{"formula": "BN", "sg": "P-6m2", "case": "-4.5% uniaxial strain along [1-100], other dimensions held", "xc": "rVV10", "remark": "without LO-TO splitting", "highest phonon wavenumber at q = 0 (without LO–TO splitting) [1/cm]": 1481, "experiment": "unstrained BN (hexagonal, AA' stacking, P63/mmc): highest zone-centre phonon 1366 cm⁻¹ (Raman spectroscopy)"}